DFT results

Formula & Symmetry & Case & Functional & Result & observed \\
\hline
ordered W0.5Mo0.5S2 & P-6m2, #187 & temperature: 300 & r²SCAN+rVV10 & lattice thermal conductivity along c at 300 K by the Boltzmann equation in r2SCAN 1.76 W/(m K) & - \\
aluminum phosphide & P6_3mc, #186 & temperature: 300 & r²SCAN+rVV10 & lattice thermal conductivity along c at 300 K by the Boltzmann equation in r2SCAN 76.20 W/(m K) & AlP (F-43m): thermal conductivity 0.9 W/(cm K) (300 K) \\
TlCuHfSe3 & Cmcm, #63 & temperature: 300 & r²SCAN+rVV10 & lattice thermal conductivity along c at 300 K by the Boltzmann equation in r2SCAN 1.24 W/(m K) & - \\
LaHBr2 & R3m, #160 & temperature: 300 & r²SCAN+rVV10 & lattice thermal conductivity along c at 300 K by the Boltzmann equation in r2SCAN 1.30 W/(m K) & - \\
ZnSb2 & P4_12_12, #92 & temperature: 300 & r2SCAN & lattice thermal conductivity along c at 300 K by the Boltzmann equation in r2SCAN 5.09 W/(m K) & - \\
Ga3AsSe3 & R3m & temperature: 300 & r²SCAN+rVV10 & lattice thermal conductivity along c at 300 K by the Boltzmann equation in r2SCAN 10.66 W/(m K) & - \\
ordered SiTe0.5S0.5 & Cc, #9 & temperature: 300 & r²SCAN+rVV10 & lattice thermal conductivity along c at 300 K by the Boltzmann equation in r2SCAN 0.71 W/(m K) & - \\
La2GeI2 & R-3m, #166 & temperature: 300 & r²SCAN+D4 & lattice thermal conductivity along c at 300 K by the Boltzmann equation in r2SCAN 0.63 W/(m K) & - \\
thorium tellurite & P2_1/c, #14 & temperature: 300 & r²SCAN+rVV10 & lattice thermal conductivity along c at 300 K by the Boltzmann equation in r2SCAN 1.29 W/(m K) & - \\
HgSi3C3 & Pm-3n & temperature: 300 & r2SCAN & lattice thermal conductivity along c at 300 K by the Boltzmann equation in r2SCAN 81.86 W/(m K) & - \\
wurtzite magnesium sulfide & - & temperature: 300 & r2SCAN & lattice thermal conductivity along c at 300 K by the Boltzmann equation in r2SCAN 42.14 W/(m K) & - \\
lanthanum oxytelluride & P-3m1, #164 & temperature: 300 & r2SCAN & lattice thermal conductivity along c at 300 K by the Boltzmann equation in r2SCAN 8.89 W/(m K) & - \\
WO3 & P6 & temperature: 300 & r2SCAN & lattice thermal conductivity along c at 300 K by the Boltzmann equation in r2SCAN 7.44 W/(m K) & - \\
Li2ThP2 & P-3m1, #164 & temperature: 300, grain: 50 & r²SCAN+rVV10 & lattice thermal conductivity along c at 300 K by the Boltzmann equation in r2SCAN 6.29 W/(m K); share of the lattice thermal conductivity in r2SCAN with dispersion forces at 300 K that is left in grains of 50 nm 43 % & - \\
ordered CdSb0.25P0.75 & Pc, #7 & temperature: 300 & r²SCAN+rVV10 & lattice thermal conductivity along c at 300 K by the Boltzmann equation in r2SCAN 0.96 W/(m K) & - \\
AgGaTeS & Pna2_1, #33 & temperature: 300 & r2SCAN & lattice thermal conductivity along c at 300 K by the Boltzmann equation in r2SCAN 1.22 W/(m K) & - \\
Tl2CuCdScTe4 & R3m, #160 & temperature: 300 & r2SCAN & lattice thermal conductivity along c at 300 K by the Boltzmann equation in r2SCAN 0.27 W/(m K) & - \\
Be2Al2O5 & Pna2_1, #33 & temperature: 300 & r2SCAN & lattice thermal conductivity along c at 300 K by the Boltzmann equation in r2SCAN 27.04 W/(m K) & - \\
Ag2BiZn2AlTe2O12 & I4_1/acd, #142 & temperature: 300 & r2SCAN & lattice thermal conductivity along c at 300 K by the Boltzmann equation in r2SCAN 1.40 W/(m K) & - \\
ZnGa2SnN4 & I-4, #82 & temperature: 300 & r2SCAN & lattice thermal conductivity along c at 300 K by the Boltzmann equation in r2SCAN 63.94 W/(m K) & - \\
aluminum niobate & I4_1md, #109 & temperature: 300 & r2SCAN & lattice thermal conductivity along c at 300 K by the Boltzmann equation in r2SCAN 5.28 W/(m K) & AlNbO4 (C2/m): thermal conductivity 2 W/(m K) (polycrystal, 90.6% dense, 298 K, laser flash with DSC heat capacity) \\
MgZn2N2 & P-3m1, #164 & - & r2SCAN & lattice thermal conductivity along c at 300 K by the Boltzmann equation in r2SCAN 3.77 W/(m K) & - \\
TlGeTe2 & P2_1/c, #14 & temperature: 300 & r²SCAN+rVV10 & lattice thermal conductivity along c at 300 K by the Boltzmann equation in r2SCAN 0.35 W/(m K) & - \\
Rb4ZnP2 & R-3m, #166 & temperature: 300 & r2SCAN & lattice thermal conductivity along c at 300 K by the Boltzmann equation in r2SCAN 0.80 W/(m K) & - \\
LuAuO2 & R-3m, #166 & temperature: 300 & r2SCAN & lattice thermal conductivity along c at 300 K by the Boltzmann equation in r2SCAN 5.54 W/(m K) & - \\
BeGeN2 & I-42d, #122 & temperature: 300 & r2SCAN & lattice thermal conductivity along c at 300 K by the Boltzmann equation in r2SCAN 88.37 W/(m K) & - \\
bazirite (barium zirconium silicate) & - & temperature: 300 & r2SCAN & lattice thermal conductivity along c at 300 K by the Boltzmann equation in r2SCAN 3.41 W/(m K); ratio of the lattice thermal conductivity to the linear expansion at 300 K in r2SCAN 0.86 MW/m & - \\
ZnWMoN4 & R3m, #160 & temperature: 300 & r2SCAN & lattice thermal conductivity along c at 300 K by the Boltzmann equation in r2SCAN 5.16 W/(m K); rise in the lattice thermal conductivity in r2SCAN at 300 K with one isotope of each element 10.7 % & - \\
zinc-blende GeC & F-43m & temperature: 300, grain: 20 & r2SCAN & lattice thermal conductivity along c at 300 K by the Boltzmann equation in r2SCAN 286.72 W/(m K) & - \\
Hg2GaTe3Br & P2_1, #4 & temperature: 300 & r²SCAN+rVV10 & lattice thermal conductivity along c at 300 K by the Boltzmann equation in r2SCAN 0.42 W/(m K) & - \\
Na2LiTaNb2O6 & P3m1, #156 & temperature: 300 & r2SCAN & lattice thermal conductivity along c at 300 K by the Boltzmann equation in r2SCAN 3.04 W/(m K) & - \\
Li2ScMgPbBi & R3m & temperature: 300, grain: 50 & r2SCAN & lattice thermal conductivity along c at 300 K by the Boltzmann equation in r2SCAN 8.58 W/(m K); share of the lattice thermal conductivity in r2SCAN at 300 K that is left in grains of 50 nm 33 % & - \\